DFT results

| crystal | space group | observed | functional | formation energy [eV/atom] |
|---|---|---|---|---|
| YZn3 | Pnma | formation enthalpy = -160 kJ/mol (give or take 0.02, extrapolated from higher temperatures, at 298 K, from the vapour pressure of zinc) | PBEsol | -0.38 |
| La2AgAs2S | C2/m | - | HSE06 | -1.42 |